Calculated properties

Within PBE, ZnGeN₂ (space group R3m) is found to have an a of 3.224 angstrom, a lattice parameter c of 15.97 angstrom, a D_calc of 5.753 g/cm^3, a mean nearest-neighbour (NN) spacing of 1.898 angstrom and a minimum atomic pair distance r_min of 1.807 angstrom.

Zr substituting for W (site 3 of 4) in W4MoN5 (space group Amm2) (12.5% Zr) was studied in r2SCAN, where its a equals 2.877 angstrom, its b-axis lattice constant equals 2.879 angstrom, its lattice parameter c equals 24.96 angstrom, its ⟨dNN⟩ (dopant site, 6-fold coordination) equals 2.232 angstrom and its volume change per atom equals 1.677 %.

W₃MoSi₈ (space group Cmmm) was studied in PBE, where its a equals 4.567 angstrom, its b-axis lattice constant equals 7.877 angstrom, its lattice parameter c equals 9.132 angstrom, its D_calc equals 8.817 g/cm^3, its mean nearest-neighbour (NN) spacing equals 2.612 angstrom and its minimum atomic pair distance r_min equals 2.603 angstrom.

Ge replacing Al (site 1 of 3) in YAl₃O₆ (space group R3) (8.33% Ge) was studied in r2SCAN, where its a equals 5.051 angstrom, its lattice parameter c equals 13.33 angstrom, its ⟨dNN⟩ (dopant site, 6-fold coordination) equals 2.068 angstrom and its volume change per atom equals 2.404 %.

Within r2SCAN, Cl substituting for O (site 3 of 4) in ZrHf3O8 (space group P2/m) (1 in 16) is found to have an a of 4.998 angstrom, a b-axis lattice constant of 3.201 angstrom, a lattice parameter c of 9.961 angstrom, a ⟨dNN⟩ (dopant site, 3-fold coordination) of 2.514 angstrom and a volume change per atom of 4.849 %.

Within LDA, Si substituting for Ga in InGaZnO4 (space group R3m) (1 in 4) is found to have an a of 3.280 angstrom, a lattice parameter c of 25.38 angstrom, a ⟨dNN⟩ (dopant site, 5-fold coordination) of 1.750 angstrom and a volume change per atom of -0.334 %.

CaCd₂P₂ (space group P-3m1) was studied in PBEsol, where its a equals 4.251 angstrom and its lattice parameter c equals 6.928 angstrom. When CaCd2P2 (P-3m1) is measured, a = 4.277, c = 7.031 Å (diffraction).

hexagonal GaN was studied in PBE, where its a equals 3.218 angstrom, its lattice parameter c equals 5.242 angstrom, its D_calc equals 5.917 g/cm^3, its mean nearest-neighbour (NN) spacing equals 1.967 angstrom and its minimum atomic pair distance r_min equals 1.967 angstrom. When it is measured, a = 3.19 Å (300 K) and the density is 6.1 g/cm³ (hexagonal, 293 K).

Within PBE, MoRu (space group P-6m2) is found to have an a of 2.771 angstrom and a lattice parameter c of 4.446 angstrom.

InAlN2 (space group I-42d) was studied in LDA, where its a equals 4.665 angstrom and its lattice parameter c equals 9.144 angstrom.

Rb replacing K in rock-salt KCl (space group Fm-3m) (1 in 16) was studied in PBEsol, where its a equals 6.244 angstrom, its ⟨dNN⟩ (dopant site, 6-fold coordination) equals 3.185 angstrom and its volume change per atom equals 1.056 %.

WMo₃Se₈ (space group Pmm2) was studied in PBE+D3(BJ), where its a equals 3.276 angstrom, its b-axis lattice constant equals 12.72 angstrom, its lattice parameter c equals 5.675 angstrom, its D_calc equals 7.747 g/cm^3, its mean nearest-neighbour (NN) spacing equals 2.527 angstrom and its mean bond length at the Mo site for 6-fold coordination equals 2.527 angstrom.